[r2SCAN] InAl4N2P3 (R3m): atomic volume = 17.3 Å3/atom
[HSE06] cubic BaMoO3: atomic volume = 13.0 Å3/atom
[vdW-DF-C09] Ru-Cu-Al compound RuCu2Al (F-43m): atomic volume = 12.6 Å3/atom
[PET-OMAD-S (machine-learned potential)] MgCdZn4Se2Te4 (C222): atomic volume = 27.8 Å3/atom
[PET-MAD-S 1.6 (machine-learned potential)] potassium lanthanum niobium oxide (KLa2NbO6) (C2/m), ε_biax = -1% in the (001) plane: atomic volume = 15.6 Å3/atom
[r2SCAN] Cd3Hg2S3Se2 (R3m): atomic volume = 27.0 Å3/atom
[PET-MAD-S 1.6 (machine-learned potential)] CaSnTe2 (R-3m): atomic volume = 32.7 Å3/atom
[LAK] cubic SnO2 (Pa-3): atomic volume = 11.3 Å3/atom [measured: SnO2 (P42/mnm): volume = 11.92 Å³/atom (diffraction)]
[optB88-vdW] nickel platinum nitride (Ni3PtN) (Pm-3m): atomic volume = 11.0 Å3/atom
[HSE06] Co-Mn compound CoMn (Pm-3m) (remark: doubtful): atomic volume = 14.1 Å3/atom
[PET-MAD-S 1.6 (machine-learned potential)] Hf3LiAl2 (P4/mmm): atomic volume = 18.7 Å3/atom
[HSE06] SrLaIr2P2 (P-3m1): atomic volume = 21.1 Å3/atom
[PBEsol] GaAl3Sb3As (Pmm2): atomic volume = 27.4 Å3/atom
[PBEsol] VMoSi3Ge (Cm), ε_biax = +1.5% in the (100) plane: atomic volume = 13.6 Å3/atom
[PBEsol] magnesium cadmium sulfide (MgCd2S3) (P3m1), ε_biax = +3.6% in the (0001) plane: atomic volume = 25.0 Å3/atom
[LDA] lead oxide (Pb3O4) (P2_1/c): atomic volume = 17.4 Å3/atom [measured: Pb3O4 (Pbam): volume = 18.12 Å³/atom (5 K, diffraction)]
[PET-MAD-S 1.6 (machine-learned potential)] Ta3SnPb2Se6 (P-62m): atomic volume = 24.5 Å3/atom
[PET-OMAD-S (machine-learned potential)] V4C3O (Cmmm): atomic volume = 8.8 Å3/atom
[HSEsol] MgYZn2Hg (I-4m2): atomic volume = 20.1 Å3/atom
[LDA] Sn2Pb2S2TeSe (Pm), uniaxial [100] strain of +2.4%: atomic volume = 26.9 Å3/atom
[PBEsol] strontium hafnium platinum oxide (Sr2HfPtO6) (C2/m), ε_biax = -1.5% in the (001) plane: atomic volume = 12.6 Å3/atom
[r2SCAN] Th2As2Se (P-3m1): atomic volume = 27.7 Å3/atom
[HSE06] CsAlC2O6 (R-3): atomic volume = 13.2 Å3/atom
[LDA] indium aluminum gallium phosphide (InAlGa2P4) (Pmm2): atomic volume = 21.1 Å3/atom
[r2SCAN] ZrGeO4 (Cmmm), -3% biaxial strain in the (001) plane: atomic volume = 10.7 Å3/atom [measured: unstrained ZrGeO4 (I41/a): volume = 10.41 Å³/atom (diffraction)]
[r2SCAN] CdHg3S2Te2 (R3m): atomic volume = 30.5 Å3/atom
[r2SCAN] BaNbSbO6 (Cm): atomic volume = 15.9 Å3/atom
[LDA] cadmium mercury telluride (Cd2HgTe3) (P3m1): atomic volume = 32.8 Å3/atom
[PBEsol] lanthanum yttrium oxide (LaYO4) (P1), ε_biax = +3% in the (010) plane: atomic volume = 14.4 Å3/atom
[MACE-MPA-0 (machine-learned potential)] V-Co compound VCo5 (Cmmm): atomic volume = 11.0 Å3/atom
[HSE06] barium zirconium vanadium oxide (BaZrV2O8) (P-3m1): atomic volume = 16.7 Å3/atom
[LDA] Zn2Cl3Br (Pmm2): atomic volume = 22.9 Å3/atom